DFT results

Task: estimate the r²SCAN result for AgZn2 [C2/m, monoclinic].
Answer: volume 15 Å³ per atom

Task: estimate the r2SCAN+rVV10 result for C9H14N4O4 [P21, monoclinic].
Answer: volume 8 Å³ per atom

Task: estimate the r2SCAN+rVV10 result for C8H10O8 [P21/c, monoclinic].
Answer: volume 9 Å³ per atom

Task: estimate the r²SCAN result for Rb6Ag2O [P63mc, hexagonal].
Answer: volume 43 Å³ per atom

Q: What does r²SCAN give for LaScGaAl [F-43m, cubic]?
A: The volume is 23 Å³ per atom.

Q: What does r²SCAN give for Hf3Ti3CoTe2 [P-62m, hexagonal]?
A: The volume is 19 Å³ per atom.

Task: estimate the r²SCAN result for AuInGeSe3 [Cmcm, orthorhombic].
Answer: volume 24 Å³ per atom

Q: What does r²SCAN give for pašavaite (Pd3Pb2Te2)?
A: The volume is 24 Å³ per atom.
Measurements on it find a volume of 23.04 Å³/atom (diffraction).

Task: estimate the r²SCAN result for LaTaB4 [P6/mmm].
Answer: volume 11 Å³ per atom

Task: estimate the r²SCAN result for La2RuPt3Si4 [P-4m2].
Answer: volume 18 Å³ per atom

Q: What does r2SCAN+U give for MnP2O7 [P63/m, hexagonal]?
A: The volume is 12 Å³ per atom.

Task: estimate the r2SCAN+rVV10 result for RbTlGeSe2S [C2/m, monoclinic].
Answer: volume 30 Å³ per atom

Task: estimate the r²SCAN result for VCu4Zn5 [P4/mmm, tetragonal].
Answer: volume 13 Å³ per atom

Task: estimate the r2SCAN+U result for KMoF4 [P-1, triclinic].
Answer: volume 16 Å³ per atom

Q: What does r²SCAN give for Sr2MgPt4Ge3 [P-4m2]?
A: The volume is 20 Å³ per atom.

Task: estimate the r²SCAN result for La3Ag4Zn4 [Immm, orthorhombic].
Answer: volume 23 Å³ per atom

Q: What does r²SCAN give for NiIrZnGa [F-43m, cubic]?
A: The volume is 13 Å³ per atom.

Task: estimate the r²SCAN result for SrAg6As2 [P4/mmm, tetragonal].
Answer: volume 20 Å³ per atom

Task: estimate the r²SCAN result for Nb6PdPt [Pm-3, cubic].
Answer: volume 17 Å³ per atom

Q: What does r²SCAN give for Mg2Ir5AlB2 [P4/mbm]?
A: The volume is 13 Å³ per atom.

Q: What does r2SCAN+rVV10 give for La3C2Br3 [C2221, orthorhombic]?
A: The volume is 26 Å³ per atom.
Experiment gives it a volume of 26.23 Å³/atom (diffraction).

Q: What does r²SCAN give for ScPd2Cu2 [C2/m, monoclinic]?
A: The volume is 15 Å³ per atom.

Task: estimate the r2SCAN+rVV10 result for C7H3N3O4 [Pbcn, orthorhombic].
Answer: volume 10 Å³ per atom

Q: What does r2SCAN+rVV10 give for RbLaZnBr6 [P-31c]?
A: The volume is 36 Å³ per atom.